Simulation summary

[SevenNet-0 (machine-learned potential)] O8 Si3 Ti1 in P-4, No. 81: cell volume per atom = 18.2 A^3/atom
[MACE-MPA-0 (machine-learned potential)] Cd3 In2 O8 Sn1 in Cm, No. 8: cell volume per atom = 14.9 A^3/atom
[PBE] Nb1 O3 Sb2 in P4/mmm, No. 123: cell volume per atom = 16.0 A^3/atom
[SevenNet-l3i5 (machine-learned potential)] Ce2IrFeSi2 in P-4m2: cell volume per atom = 19.2 A^3/atom
[PET-OMat-S (machine-learned potential)] As2 Ga1 In1 in Cm, No. 8: cell volume per atom = 26.6 A^3/atom
[PBE] C1 Ge1 Si2 in Pmn21, No. 31: cell volume per atom = 15.2 A^3/atom
[PBEsol] B2 N1 P1 in P3m1, No. 156: cell volume per atom = 8.7 A^3/atom
[PET-OMat-S (machine-learned potential)] MnP-type ZrTe in Pnma, No. 62: cell volume per atom = 24.7 A^3/atom; vs experiment: volume = 24.20 Å³/atom (293 K, diffraction)
[MACE-MPA-0 (machine-learned potential)] ZrHfTi2N4 in C2/m: cell volume per atom = 10.8 A^3/atom
[r²SCAN] α-quartz BeF2: cell volume per atom = 10.8 A^3/atom; vs experiment: volume = 11.21 Å³/atom (100 K, diffraction)
[PW91] fluorite-type PtAl2 in Fm-3m: cell volume per atom = 17.8 A^3/atom; vs experiment: volume = 17.20 Å³/atom (diffraction)
[PET-OMAD-S (machine-learned potential)] V1 W1 in Cmmm, No. 65: cell volume per atom = 14.4 A^3/atom
[PBE] Li5 Mg1 in P-62m, No. 189: cell volume per atom = 20.2 A^3/atom
[LDA] As2 Cd1 in I4122, No. 98: cell volume per atom = 24.1 A^3/atom
[LDA] MnAsO3 in R3m: cell volume per atom = 11.9 A^3/atom
[Stillinger-Weber (force field)] Zn5S3Se2 in R3m: cell volume per atom = 21.0 A^3/atom
[PET-OMat-S (machine-learned potential)] Al1 Fe2 Si1 in Fm-3m, No. 225: cell volume per atom = 11.0 A^3/atom
[SevenNet-0 (machine-learned potential)] CdZn2O3 in R3: cell volume per atom = 13.8 A^3/atom
[PBE] Ag3 Ca1 in Pm-3m, No. 221: cell volume per atom = 21.3 A^3/atom
[PBEsol] O7 Sc2 Si1 Ti1 in Cm, No. 8: cell volume per atom = 12.2 A^3/atom
[PET-OMAD-S (machine-learned potential)] Pd1 Pt1 in C2/m, No. 12: cell volume per atom = 14.7 A^3/atom
[PET-OMat-S (machine-learned potential)] Ni1 Pt1 Si2 in Pmn21, No. 31: cell volume per atom = 13.8 A^3/atom
[PBEsol] Cu2 La1 in P6/mmm, No. 191: cell volume per atom = 19.8 A^3/atom; vs experiment: volume = 20.81 Å³/atom (diffraction)
[PET-OMat-S (machine-learned potential)] Mo1 Pt2 in Immm, No. 71: cell volume per atom = 15.4 A^3/atom; vs experiment: volume = 14.77 Å³/atom (diffraction)